crystal	symmetry	theory	V/N [Å³ per atom]	observed
Cu2Y	Imma	PBE	18	volume = 18.07 Å³/atom (diffraction)
pyrite-type OsSe2	-	BEEF-vdW	18	volume = 17.52 Å³/atom (diffraction)